Calculated properties

* RbNaBr2 (space group R-3m): HSE06 hybrid DFT E_f -1.81 eV atom⁻¹
* Ti2MoCu (space group Fm-3m): DFT (PBEsol) C44 78.49 GPa, direction-averaged Drude plasma frequency 4.655 eV, directionally averaged resistivity–mean free path product 9.014 10⁻¹⁶ Ω m², Hill-averaged Poisson ratio 0.326, longitudinal wave speed c_L in a polycrystal 5.965 km/s, polycrystalline transverse sound velocity 3.030 km/s
* ZnO (space group P63mc), +0.5% biaxial strain in the (11-20) plane: vdW-DF-cx calculated band-gap energy 0.64 eV [measured: unstrained ZnO (phase not stated): band gap = 3.37 eV (bulk literature value)]
* BiSeBr (space group P63mc), biaxially strained by +2.25% in the (0001) plane, cell otherwise fixed: r2SCAN+D3(BJ)+SOC strain energy 7.078 meV atom⁻¹, mean biaxial stress (tension positive) 1.524 GPa
* NaFeS3 (space group R-3), ε_biax = +1% in the (0001) plane: DFT (PBEsol) lowest zone-center optical phonon frequency (negative if imaginary) 64.95 cm⁻¹
* Ag2GeTe2Se (space group Cmc21): r2SCAN meta-GGA (remark: without LO-TO splitting) highest Γ-point phonon frequency 239 cm⁻¹
* NaBSiS4 (space group I-4): DFT (PBEsol) n_avg (long-wavelength limit, mean over directions) 2.256, optical birefringence (extraordinary minus ordinary) -0.023
* RbO2Cl (space group Cmcm), [001]–[100] shear strain: +3.6%: DFT (PBEsol) (remark: without LO-TO splitting) highest Γ-point phonon frequency 804 cm⁻¹
* In2TaNbO8 (space group P2), ε_biax = -1.5% in the (010) plane: r2SCAN meta-GGA calculated band-gap energy 4.01 eV
* NbMoPd (space group P4/nmm), ε_biax = +1% in the (001) plane: TM V/N 16.2 A^3/atom
* Pt5Ge (space group C2/m): DFT (PBEsol) lowest zone-center optical phonon frequency (negative if imaginary) 54.78 cm⁻¹
* Ga5P2As3 (space group R3m): r2SCAN+rVV10 calculated direct gap E_g,dir 1.406 eV [measured: GaAs0.6P0.4 (alloy, F-43m): band gap = 1.91 eV (300 K)]
* Cd3Ga3Sb3Se2S (space group Cm): HISS electron effective mass 0.11 m₀
* Cs2SrZn2Se3S (space group Cm): r2SCAN meta-GGA V/N 30.7 A^3/atom
* Sc2Co3Pt (space group R-3m): r2SCAN meta-GGA calculated band-gap energy 0.00 eV
* Ta6O (space group C2/m), at a pressure of 10 GPa: MACE-MPA-0 (machine-learned potential) (remark: without LO-TO splitting) highest Γ-point phonon frequency 565 cm⁻¹
* Cu2CdTiSTe3 (space group Cm): r2SCAN meta-GGA lowest zone-center optical phonon frequency (negative if imaginary) 46.98 cm⁻¹
* InAl4PAs4 (space group R3m), ε_biax = +1% in the (0001) plane: DFT (PBEsol) strain energy 2.143 meV atom⁻¹, mean biaxial stress (tension positive) 1.470 GPa
* HfNi4Al3 (space group P4/mmm): r2SCAN meta-GGA ρ(300 K) 21.0 uOhm cm
* In3Al2P3N2 (space group R3m): r2SCAN meta-GGA E_f -0.30 eV atom⁻¹
* Mo3W5 (space group C2): r2SCAN meta-GGA theoretical density 15.85 g/cc, average distance from each atom to its closest neighbor 2.735 Å, lattice parameter a 5.470 Å, unit cell dimension b 8.949 Å, unit-cell parameter c 5.479 Å, angle between the a and c axes of the conventional cell 109.4 °
* YRh2Sn (space group I4/mmm): r2SCAN meta-GGA mean density of states in a window of roughly ±0.2 eV centred on E_F 0.380 states/eV per atom, mean magnitude of the group velocity on the Fermi surface 5.702 10⁵ m/s, direction-averaged Drude plasma frequency 4.577 eV, basal-plane Drude plasma energy ħω_p 2.546 eV, ω_p ∥ c 7.063 eV, directionally averaged resistivity–mean free path product 16.04 10⁻¹⁶ Ω m²
* In2AlP2Sb (space group P3m1): HSE06 hybrid DFT E_f -0.28 eV atom⁻¹
* Rb2Pt3Te4 (space group Fmmm): mTASK m_h* (harmonic average over directions) 0.508 m₀